Calculated properties

calcite-type chromium orthoborate, (10-14) surface; RPBE; adsorption energy of whole N2 in RPBE -0.12 eV
GaGeO3 (P-31m), germanium-site iron; r²SCAN, against HSE06's band edges; defect's donor level, below the conduction-band bottom 3.24 eV; defect's acceptor level, above the valence-band top 1.86 eV; defect's deepest level, from the nearer band edge 1.86 eV; peak of the defect's emission 1.27 eV; defect's classical barrier to capture 0.51 eV
Tl2CdTe2 (Ibam); DFT (r2SCAN) (remark: with spin-orbit coupling); energy above competing phases 52 meV/atom
ordered Mg0.8Hg0.2S (R3m), (11-26) surface; DFT (r2SCAN) (remark: may be polar); surface energy 0.76 J/m²
Ta5AuS (F-43m), (1 1 1) surface; the study of adsorption in BEEF-vdW (on RPBE's structures); spread of the adsorption energy of H over BEEF-vdW's ensemble 0.07 eV
Mn2Fe3Ge (I41/amd); DFT (r2SCAN); magnetic moment 2.40 μB per atom
K2ZrI6 (R-3); r²SCAN+rVV10; density 4.18 g/cm³; energy above competing phases 19 meV/atom; cohesive energy 3.20 eV/atom
ordered Mg0.25Zn0.75Te (I-42m); QSGW with the vertex; band gap by QSGW with the vertex 2.96 eV; least direct gap by QSGW with the vertex 2.96 eV; vs measured: Mg0.25Zn0.75Te (alloy, F-43m): band gap = 2.4 eV (UV-vis-NIR transmittance)
Ti6CrCo5 (Cmmm); DFT (r2SCAN); elongation of the equilibrium shape 1.01; flatness of the equilibrium shape 1.01; mean surface energy of the equilibrium shape 2.347 J/m²; formation energy of a 5 nm particle -0.072 eV per atom; sphericity of the equilibrium shape 0.94
Zr5N2 (C2/c), (1 1 0) surface; r²SCAN+rVV10; surface energy 2.25 J/m²
Mg2PdCu3 (R-3m), (10-17) surface; DFT (r2SCAN); work function 3.75 eV
Hf2Rh3In2 (R3m); DFT (r2SCAN); density 11.54 g/cm³; energy above competing phases 20 meV/atom; cohesive energy 5.62 eV/atom; states at Fermi level 0.63 per eV per atom
Ra3Zr2O7 (I4/mmm); DFT (r2SCAN); shear modulus 62 GPa; Young's modulus 159 GPa
TaFeP (Pnma); r²SCAN+rVV10; density 12.00 g/cm³; energy above competing phases -68 meV/atom; cohesive energy 6.37 eV/atom; states at Fermi level 0.23 per eV per atom
KSi2N3 (Cmc2_1); hybrid DFT (HSE06); theoretical least direct gap 5.50 eV
Ba2SrTeO6 (R-3), (0001) surface; DFT (r2SCAN); surface energy 1.08 J/m²
Ag2CdGeTe3Se (Cm), interstitial fluorine atom; the study of a defect (r²SCAN+rVV10, against HSE06's band edges); defect's formation energy in mid-gap, under the growth that favours it 0.90 eV; interstitial's formation energy in mid-gap, from its element -2.44 eV
Lu7TiTa8O32 (C2); r²SCANh; density 9.29 g/cm³; energy above competing phases 9 meV/atom
Sc3In2Se6 (C2/m); r²SCAN+rVV10; elongation of the equilibrium shape 1.01; flatness of the equilibrium shape 2.86; share of the equilibrium shape on its main form of face 57 %; mean surface energy of the equilibrium shape 0.328 J/m²; formation energy of a 5 nm particle -1.373 eV per atom; sphericity of the equilibrium shape 0.75
Ba3LaIn4 (P4/mmm); DFT (r2SCAN); largest atomic moment 0.30 μB; magnetisation 0.00 T; size of the spin polarisation at Fermi level 0.00 %; lead of parallel spins over the best other order -7 meV per magnetic atom
Nd5Ni2Sb (I4/mcm), (0 0 1) surface, no spin; DFT (r2SCAN); work function 3.60 eV
Ti5VC4 (C2/m), interstitial zinc atom; DFT (r2SCAN) (remark: with a doubt in its output); binding energy of one added Zn atom -2.77 eV
AcZn (Pm-3m), (1 1 0) surface; RPBE (remark: on (110), next to Ac and Zn, at a higher saddle than the lowest, with the bond at 1.29 Å); transition-state energy for splitting N2 in RPBE 0.824 eV
ScAlF6 (Fm-3m); DFT (r2SCAN); bulk modulus 115 GPa
Fe5Al3B2 (P4/mbm); DFT (r2SCAN); largest atomic moment 1.86 μB; magnetisation 0.00 T; size of the spin polarisation at Fermi level 0.00 %
Sc3MoN4 (I-43m); DFT (r2SCAN); shear modulus 171 GPa; Young's modulus 415 GPa
Sr2VCl6 (P321); DFT (r2SCAN); bulk modulus 29 GPa
Zr4TiSiSb2 (I4/mcm), (1 1 0) surface; DFT (r2SCAN); work function 3.98 eV
Hf3SnO8 (P1), (1 1 0) surface, on: cation; DFT (r2SCAN) (remark: with the H2O and NH3 split); adsorption energy of H2O on a metal or metalloid ion less that of NH3 -0.26 eV
ordered Sn0.5Ge0.5O2 (P-42_1m); r²SCAN+rVV10; volume 10.6 Å³ per atom
SrPd4Si4 (I4/m), (100) surface; DFT (r2SCAN); work function 3.27 eV
Zr3P (P4_2/n), (1 1 0) surface; RPBE; adsorption energy of H by RPBE -0.81 eV